Compound	Space group	Case	lab value	Functional	Result
MoPt	Pmma	-	-	r2SCAN	average volume per atom 15.1 Å^3/atom
KSnP	P63mc	-	-	rev-vdW-DF2	conduction-band effective mass 0.13 m0
B1 RbF	-	-	volume = 22.43 Å³/atom (diffraction)	LDA	average volume per atom 20.7 Å^3/atom
wurtzite InN	P63mc	at 6 GPa	InN (wurtzite, P63mc) at ambient pressure: bulk modulus = 125.5 GPa (X-ray diffraction)	PBEsol	bulk modulus 162 GPa
tetragonal MgHgS2	P-4m2	uniaxial strain ∥ [001]: -3%, transverse dimensions constant	-	MS2	harmonic mean of the directional hole effective masses 0.428 m0; ΔE vs. the undeformed cell 4.990 meV/atom; uniaxial tensile stress (negative in compression) -2.041 GPa
tetragonal YInN2	P-4m2	-	-	PET-OMat-S+D3(BJ) (machine-learned potential)	bulk modulus 115 GPa
L1₁-ordered PtCu	-	-	-	LDA	density of electronic states g(E) within roughly 0.2 eV on either side of the Fermi level 0.408 states/eV per atom; mean magnitude of the group velocity on the Fermi surface 7.632 10⁵ m/s
tetragonal MgHg2Te3	I-4m2	keeping the MgCd2Te3 lattice	-	HSE06@PBE	calculated bandgap 0.93 eV
hexagonal ScAuGe	P6_3mc	-	-	LAK	calculated bandgap 0.00 eV
Heusler LiAg2Sn	Fm-3m	-	volume = 17.90 Å³/atom (293 K, diffraction)	PET-MAD-S 1.6 (machine-learned potential)	average volume per atom 18.1 Å^3/atom
cubic GaAs	-	-3% isotropic strain within the (111) plane	unstrained GaAs (zinc blende, F-43m): electron mass = 0.067 m_e (0 K)	WC	conduction-band effective mass 0.04 m0
cubic Cs2GeCl6	Fm-3m	-	volume = 29.56 Å³/atom (diffraction)	LDA	average volume per atom 25.6 Å^3/atom
tetragonal GaAlN2	P4/mmm	-2% axial strain in the [001] direction	-	PET-OMat-S (machine-learned potential)	average volume per atom 9.0 Å^3/atom
tetragonal MoH2	I4/mmm	keeping the TiH2 lattice	-	PBEsol	mean nearest-neighbor separation 1.895 Å; average Mo-site bond length (8 nearest neighbors) 1.895 Å
tetragonal K2PdBr4	P4/mmm	-	volume = 33.79 Å³/atom (diffraction)	PBEsol	average volume per atom 33.1 Å^3/atom
trigonal TaSi2C3	P3m1	-	-	PBEsol	average volume per atom 11.6 Å^3/atom